Calculated properties

At the r2SCAN+U level, Fe5Si3O12 (space group R-3c) shows a mean atomic volume of 10.1 A^3/atom. Experiment gives Fe5Si3O12 (Ia-3d) a volume of 10.06 Å³/atom (diffraction). According to r2SCAN+D4, H2Cl2O5 (space group P1) has a mean atomic volume of 13.7 A^3/atom. At the r2SCAN+rVV10 level, P (space group I4/mcm) shows a mean atomic volume of 16.6 A^3/atom. In the lab, P (Cmce) shows a volume of 19.03 Å³/atom (293 K, diffraction). According to DFT (PBE), La3Mn2As2F7 (space group Imm2) has a mean atomic volume of 18.4 A^3/atom. According to DFT (PBE), CsRuO4 (space group I4_1/a) has a mean atomic volume of 22.6 A^3/atom. At the r2SCAN+U level, Cs2KCo2O5 (space group Cm) shows a mean atomic volume of 23.2 A^3/atom. According to r2SCAN+U, Pb2NiTeO6 (space group R-3) has a mean atomic volume of 12.7 A^3/atom. According to DFT (r2SCAN), MgMoN2 (space group P6_3/mmc) has a mean atomic volume of 9.8 A^3/atom. As measured, MgMoN2 (P63/mmc) has a volume of 9.68 Å³/atom (298 K, diffraction).